First-principles data

Mg3IrAu2 (space group P4/mmm, #123) was studied in DFT (PBEsol), where its formation energy from the elements equals -0.49 eV atom⁻¹.

Within DFT (PBEsol), a freestanding sheet of ordered In0.75Ga0.25Te (remark: doubtful) is found to have an ionization potential of 5.46 eV.

Sc2InO (space group R-3m, #166) was studied in MS1, where its density of states N(E) averaged over approximately EF ± 0.2 eV equals 0.311 states/eV per atom and its average vF equals 4.988 10⁵ m/s.

SrPbHf2O6 (space group Imm2) was studied in PBE0, where its onset energy of strong light absorption (abs. coeff. 10/μm) equals 5.745 eV, its spectral reflectance at 589 nm equals 12.72 %, its refractive index n (λ = 589 nm) equals 2.109, its 589 nm extinction coefficient equals 0.000, its refractive index n (λ = 193 nm) equals 2.829 and its 193 nm extinction coefficient equals 0.606.

Within PET-OMAD-S (machine-learned potential), K2CdSnBr6 (space group R3, #146) is found to have a VRH shear modulus G of 7.21 GPa, an aggregate Young's modulus Y (VRH) of 19.67 GPa, an elastic constant C11 of 37.16 GPa, an elastic constant C12 of 21.94 GPa, an elastic constant C13 of 19.52 GPa and an elastic constant C33 of 25.33 GPa.

Within hybrid DFT (HSE06), Ca2TeSe2 (space group I4/mmm, #139) is found to have a calculated lowest direct bandgap of 1.730 eV and a median optical excitation energy of 4.748 eV.

Within SCAN+rVV10, Y2SbTe (space group Fd-3m, #227) is found to have a density of states N(E) averaged over approximately EF ± 0.4 eV of 0.371 states/eV per atom.

ScTe (space group P63/mmc) was studied in optB88-vdW, where its volume per atom equals 25.5 Å3/atom. Experiment gives it a volume of 24.71 Å³/atom (293 K, diffraction).

Y3In2N5 (space group Immm, #71) was studied in DFT (r2SCAN) (remark: doubtful), where its orientationally averaged effective hole mass (harmonic average) equals 0.492 m_e.

Y2OsPt3Si4 (space group P-4m2, #115) was studied in r2SCAN-L, where its density of states N(E) averaged over approximately EF ± 0.2 eV equals 0.306 states/eV per atom.

Within SCC-DFTB+LJ (tight binding), C16H8O3 (space group P212121, #19) is found to have a calculated lowest direct bandgap of 3.281 eV.

Mo2NbSnS8 (space group Amm2) was studied in HSE12, where its density of states N(E) averaged over approximately EF ± 0.4 eV equals 0.205 states/eV per atom.